Computed values

## rock-salt rubidium hydride [Fm-3m]
rev-vdW-DF2 results
bulk modulus: 12 GPa
measured: bulk modulus 10 GPa (powder, high-pressure X-ray diffraction)

## LiScSe2 [Imma]
SevenNet-l3i5+D3(BJ) (machine-learned potential) results
bulk modulus: 61 GPa

## ordered Ba0.5Ca0.5TiO3 [Fm-3m]
r²SCAN results
bulk modulus: 187 GPa

## Fe4TeSO12 [Cmmm]
PET-OMat-S (machine-learned potential) results
bulk modulus: 170 GPa

## wurtzite InAs [P63mc]
GFN1-xTB (tight binding) results
bulk modulus: 53 GPa
measured: InAs (zincblende, F-43m): bulk modulus 60 GPa

## KScAu2Al2 [Cm]
PET-OMat-S (machine-learned potential) results
bulk modulus: 45 GPa

## WNb [Cmmm], with the lattice vectors of WMo
GGA-PBE results
bulk modulus: 295 GPa

## B2 TiRu [Pm-3m]
GGA-PBEsol results
bulk modulus: 234 GPa

## tetragonal hafnium oxide
r²SCAN results
bulk modulus: 209 GPa
measured: HfO2 (PbCl2 type, Pnma): bulk modulus 340 GPa

## ordered Ga0.75Al0.25P0.75Sb0.25 [P3m1]
GFN1-xTB (tight binding) results
bulk modulus: 68 GPa

## MnTe2 [Fd-3m]
PET-OMat-S (machine-learned potential) results
bulk modulus: 16 GPa
measured: MnTe2 (Pa-3): bulk modulus 34.6 GPa (high-pressure neutron powder diffraction)

## HfNb5Ti4Si6 [Amm2]
SevenNet-l3i5 (machine-learned potential) results
bulk modulus: 166 GPa

## B11 ZrAg [P4/nmm]
r²SCAN results
bulk modulus: 115 GPa

## RuNbO4 [Cmmm]
GGA-PBE results
bulk modulus: 228 GPa

## ordered MgSi0.5Ge0.5O3 [R3]
PET-OMat-S (machine-learned potential) results
bulk modulus: 175 GPa

## cubic SrSnO3 [Pm-3m]
WC results
bulk modulus: 156 GPa

## LuVAg [Fmm2]
MACE-MPA-0 (machine-learned potential) results
remark: doubtful: it relaxed to a cell whose proportions differ from the given one's by over 8%
bulk modulus: 73 GPa

## bcc tungsten
rev-vdW-DF2 results
bulk modulus: 322 GPa
measured: bulk modulus 324 GPa

## CsCl-type iron monoaluminide
GGA-PBE results
bulk modulus: 177 GPa
measured: bulk modulus 152 GPa

## Ni [Fd-3m]
PET-OMat-S (machine-learned potential) results
bulk modulus: 183 GPa
measured: Ni (fcc, Fm-3m): bulk modulus 186 GPa

## ZrMnAuIn [P4mm]
PET-OMat-S (machine-learned potential) results
bulk modulus: 97 GPa

## ordered Ta0.25Nb0.75N [Pmm2]
MACE-MPA-0 (machine-learned potential) results
bulk modulus: 343 GPa

## InGaAlN3 [Cm]
PET-OMat-S+D3(BJ) (machine-learned potential) results
bulk modulus: 163 GPa

## Cu3BrI2 [Cc]
GFN1-xTB (tight binding) results
bulk modulus: 52 GPa